Computed values

copper manganese telluride (Cu2MnTe3) in P21/m
functional: r2SCAN+rVV10
E_exfol: 22.3 meV/Å²
non-dispersion part of the exfoliation energy: 6.16 meV/Å²

ordered W0.875Mo0.125S2 (11-20) surface in R3m
functional: r2SCAN+rVV10
surface formation energy: 2.32 J m⁻²

ErTiSb in I4/mmm, (001) surface
functional: r2SCAN meta-GGA
surface formation energy: 0.88 J m⁻²

calcium iridium gallium germanide (CaIr2GaGe) in P4/nmm
functional: r2SCAN meta-GGA
theoretical density: 10.51 g/cm³
energy relative to competing phases: -34 meV atom⁻¹
cohesive energy: 5.34 eV per atom
total DOS at the Fermi energy: 0.35 per eV per atom

Ag2MgGeS4 in I-4
functional: r2SCAN meta-GGA
formation energy from the elements: -0.66 eV per atom

CaTiGeO5 in C2/c
functional: r2SCAN meta-GGA
net spin moment: 0.00 μ_B/atom

barium tin oxide (Ba3SnO4) in Pmn21, silver dopant on a tin site
functional: r2SCAN, against HSE06's band edges
donor ionisation energy (EC − ED): 1.52 eV
energy of the defect's acceptor level (E_VBM = 0): 1.38 eV
deepest defect level measured from the nearest band edge: 1.38 eV

Sc3P2S (103) surface in Immm
functional: r2SCAN meta-GGA
work function: 3.40 eV

BaNi2(AsO4)2 in R-3, neutral vacancy on the nickel sublattice
functional: r2SCAN+U
net moment change per monovacancy (ΔM_vac): 2 Bohr magnetons

Ti-Nb compound Ti3Nb13 in Pm-3m
functional: r2SCAN meta-GGA
formation energy from the elements: 0.03 eV per atom

Fe-Ag-Sn compound FeAg24Sn7 in Imm2
functional: r2SCAN meta-GGA
incompressibility: 91 GPa

MgNiSiO4 in Pnma
functional: r2SCAN+U
max. atomic moment: 1.70 Bohr magnetons
magnetic polarization J: 0.00 T
lowest energy among non-FM spin configurations, referenced to FM: -1 meV per magnetic atom

Mg2Ga2SeS4 in P-3m1
functional: r2SCAN meta-GGA
electronic contribution to the dielectric constant from r2SCAN: 5.42

double perovskite strontium copper tellurate
functional: r2SCAN+U
theoretical density: 6.11 g/cm³
energy relative to competing phases: -12 meV atom⁻¹

Zr2Sb in I4/mmm
functional: r2SCAN meta-GGA
rigidity modulus: 36 GPa
Young's modulus (Y): 98 GPa

CsSbI4 (010) surface in C2/c
functional: r2SCAN+rVV10
ionization potential: 6.15 eV

lanthanum platinum silicide (LaPt2Si2) in P4/nmm, (112)-oriented surface
functional: r2SCAN meta-GGA
work function: 3.80 eV

Sr20Ta8O39 in P1, (001) surface
functional: r2SCAN meta-GGA
Ead (intact H2, r2SCAN): -0.15 eV

Zn3TeS2 in Cmc21
functional: G₀W₀@r2SCAN (with r2SCAN's spin-orbit coupling added)
smallest direct bandgap in single-shot GW (G₀W₀) with spin–orbit effects: 3.09 eV
calculated Eg,dir − Eg (G0W0+SOC): 0.00 eV

Dy-Cu-Sn compound Dy2Cu2Sn in P4/mbm
functional: r2SCAN meta-GGA
remark: 4f moments left out
net spin moment: 0.00 μ_B/atom

NaAsS2 in P21/c
functional: r2SCANh
net spin moment: 0.00 μ_B/atom

CaSc2O4 in Pnma
functional: PBEsol ΔSCF, scaled to measurement
estimated E_abs (Ce³⁺, lowest 4f→5d): 2.53 eV

InSeS in P21/c, interstitial sodium
functional: the study of a defect in DD-RSH-CAM (with r2SCAN+rVV10's lattice and size correction)
DD-RSH-CAM donor ionization energy: 1.10 eV
defect acceptor level above the VBM (DD-RSH-CAM): 1.38 eV
DD-RSH-CAM depth of the defect's deepest level from the nearer band edge: 1.10 eV

lutetium nickel silicide (LuNi2Si3) in I4/mmm
functional: r2SCAN meta-GGA
rigidity modulus: 82 GPa
Young's modulus (Y): 207 GPa